DFT (LDA) run on ZrIrSb (space group F-43m) finished: compression modulus = 173 GPa
DFT (PBEsol) run on monoclinic ZnCdMg₄O₆ (space group Pm) finished: electron band mass = 0.36 m₀
r2SCAN+SOC run on PdAu4Sn (space group C2/m) finished: formation energy per atom = -0.10 eV/atom
r2SCAN+SOC run on cubic tungsten monocarbide finished: mean density of states in a window of roughly ±0.2 eV centred on EF = 0.518 states/eV per atom
DFT (PBEsol) run on monoclinic Ir₆TiHfSc₄ (space group C2/m) finished: mean density of states in a window of roughly ±0.4 eV centred on EF = 0.490 states/eV per atom
DFT (PBEsol) run on AuZnGa (space group P-62m) finished: mean density of states in a window of roughly ±0.2 eV centred on EF = 0.296 states/eV per atom
DFT (PBEsol) run on orthorhombic silver antimony disulfide (space group Pnma) (remark: doubtful) finished: average electronic part of the relative permittivity = 12.11, mean long-wavelength refractive index = 3.480
DFT (r2SCAN) run on monoclinic La₆As₂SbBi₃ (space group C2/m) finished: formation energy per atom = -1.50 eV/atom
PET-MAD-S 1.6 (machine-learned potential) run on tetragonal tungsten digermanide (space group I4/mmm), uniaxially strained by +1% along [110] finished: atomic volume = 15.1 A^3/atom
DFT (PBEsol) run on Sr2PtAl (space group R3m), +2% uniaxial strain along [11-20] (remark: without LO-TO splitting) finished: highest phonon wavenumber at q = 0 (without LO–TO splitting) = 301 1/cm
r2SCAN+rVV10 run on rhombohedral GeBi₂Te₄ (space group R-3m), uniaxially strained by -3.6% along [1-100] finished: frequency of the lowest Γ-point optical mode (negative values denote imaginary frequencies) = 23.26 1/cm
hybrid DFT (HSE06) run on rhombohedral TlHgAs₃O₆ (space group R3) finished: formation energy per atom = -0.97 eV/atom
SG4 run on orthorhombic GaIn₅P₄Sb₂ (space group C222) finished: Debye temperature from elastic wave velocities = 249.4 K
SevenNet-0 (machine-learned potential) run on triclinic HgCuNaGeSSe₃ (space group P1) finished: G_Hill = 8.90 GPa, E_Hill = 24.66 GPa, νH = 0.386, aggregate compressional wave velocity VP = 3.088 km s⁻¹, polycrystalline transverse sound velocity = 1.330 km s⁻¹, Debye temperature from elastic wave velocities = 151.1 K
DFT (r2SCAN) run on rhombohedral potassium azide (space group R-3m) (remark: without LO-TO splitting) finished: highest phonon wavenumber at q = 0 (without LO–TO splitting) = 2144 1/cm; vs experiment: KN3 (I4/mcm): highest zone-centre phonon = 2030 cm⁻¹ (powder, IR spectroscopy)
DFT (r2SCAN) run on rhombohedral MgSbO₃ (space group R-3), constrained to the MgBiO₃ lattice (remark: without LO-TO splitting) finished: highest phonon wavenumber at q = 0 (without LO–TO splitting) = 580 1/cm
SCAN+rVV10 run on cubic MgZnCaBa (space group F-43m) finished: mean density of states in a window of roughly ±0.2 eV centred on EF = 0.866 states/eV per atom, average vF = 3.701 10⁵ m/s
hybrid DFT (HSE06) run on InAu2Sb (space group Pm), -1.5% uniaxial strain along [010] (remark: doubtful: it relaxed to a cell whose proportions differ from the given one's by over 8%; without LO-TO splitting) finished: highest phonon wavenumber at q = 0 (without LO–TO splitting) = 141 1/cm
DFT (r2SCAN) run on tetragonal In₂NAs (space group P-4m2) finished: atomic volume = 21.3 A^3/atom
DFT (PBEsol) run on tetragonal scandium orthotantalate (space group I-4m2) finished: atomic volume = 13.1 A^3/atom
DFT (PBEsol) run on tetragonal Cu₂LuLaO₂Te₂ (space group P4mm) finished: calculated lowest direct bandgap = 1.176 eV
DFT (PBEsol) run on rhombohedral ordered Sn₀.₂Ge₀.₈ (space group R3m), external pressure of 3 GPa finished: frequency of the lowest Γ-point optical mode (negative values denote imaginary frequencies) = 33.57 1/cm
N12 run on AuRhO2 (space group P63/mmc) finished: elastic tensor component C13 = 148.6 GPa, elastic tensor component C33 = 356.8 GPa, elastic tensor component C44 = 34.78 GPa, νH = 0.365, aggregate compressional wave velocity VP = 4.817 km s⁻¹, polycrystalline transverse sound velocity = 2.220 km s⁻¹
SevenNet-l3i5 (machine-learned potential) run on tetragonal AlScSi (space group I4₁md) (remark: without LO-TO splitting) finished: highest phonon wavenumber at q = 0 (without LO–TO splitting) = 477 1/cm
OFR2 run on tetragonal Ni₂TaSi₂ (space group I4/mmm) finished: mean density of states in a window of roughly ±0.2 eV centred on EF = 0.494 states/eV per atom
DFT (r2SCAN) run on orthorhombic Cr₃VB₂ (space group Fmm2), uniaxially strained by +1.6% along [001] finished: mean density of states in a window of roughly ±0.2 eV centred on EF = 0.743 states/eV per atom, strain energy = 3.151 meV/atom, axial stress under uniaxial loading (tensile positive) = 6.749 GPa
G0W0+BSE run on rhombohedral thallium(I) hexafluoroarsenate (space group R-3), (11-20)-plane biaxial strain: +3% finished: exciton binding energy (lowest direct state) = 2.714 eV, E_opt (first bright exciton) = 7.086 eV, n at 589 nm including e–h interaction = 1.566
DFT (r2SCAN) run on monoclinic GaAlAsSb (space group Cc) (remark: without LO-TO splitting) finished: highest phonon wavenumber at q = 0 (without LO–TO splitting) = 346 1/cm
hybrid DFT (HSE06) run on NaAlSbH (space group P63mc) (remark: without LO-TO splitting) finished: highest phonon wavenumber at q = 0 (without LO–TO splitting) = 1673 1/cm
rev-vdW-DF2 run on rhombohedral Ge₃Si₁₁ (space group R3m) finished: atomic volume = 21.0 A^3/atom
MACE-MPA-0 (machine-learned potential) run on tetragonal Al₂GaW (space group I4/mmm) finished: atomic volume = 14.3 A^3/atom
DFT (PBEsol) run on CdVPd2 (space group P4/mmm) finished: atomic volume = 15.0 A^3/atom